Calculated properties

PBE+D3(BJ) predicts that HfSTe [P3m1] has a density of states within about 0.2 eV of the Fermi energy of 0.227 states/eV per atom and an average band velocity magnitude at E_F of 3.904 10⁵ m/s. PBE predicts that gold has an average volume per atom of 18.1 Å³ per atom. In the lab, it shows a volume of 16.96 Å³/atom (diffraction). AM05 predicts that a neutral nitrogen vacancy (VN) (site 2 of 2) in beta-germanium nitride (28-atom cell, Ge-rich growth conditions) (remark: doubtful: it includes the strain energy of another functional's geometry) has an energy of formation of 2.24 eV. PBE gives silver incorporated on the indium sublattice (AgIn) in Pt5InP [P4/mmm] (1 out of 4) a substitutional energy of 1.51 eV. rev-vdW-DF2 predicts that GeBi3SbTe7 [P3m1] has a calculated widest gap in the density of states around E_F of 0.345 eV and a calculated HOMO-LUMO gap of 0.345 eV. r2SCAN gives the (001) facet of rock-salt niobium monocarbide (11.2-Å-thick slab) a calculated electronic band gap of 0.00 eV. Measurements on bulk NbC (NaCl type, Fm-3m) find a band gap of 0 eV (a metal, no gap). PBEsol predicts that a neutral zirconium vacancy (VZr) in Zr3Fe4Sb2 [P31m] (supercell of 27 atoms) (remark: doubtful) has a maximum displacement of a host atom from its unrelaxed position of 0.746 Å. PBE gives the (110) facet of Cd2Sn3O8 [C2/m] (10.9-Å-thick slab) a CBM depth below vacuum of 5.79 eV. PBEsol predicts that a nanosheet of Hf2ZrS6 has a CBM depth below vacuum of 5.26 eV. PBEsol gives ordered LiGaSi0.5Ge0.5 [P-4m2] (remark: doubtful) an average volume per atom of 17.2 Å³ per atom. PBE gives the (110) facet of rock-salt lithium chloride [Fm-3m] (14.6-Å-thick slab) an average nearest-neighbor distance of 2.452 Å, a film thickness (nucleus to nucleus) of 12.84 Å and a smallest interatomic separation of 2.359 Å. PBEsol gives β-MoB [Cmcm] an average volume per atom of 10.2 Å³ per atom. In the lab, MoB (I41/amd) shows a volume of 10.23 Å³/atom (diffraction).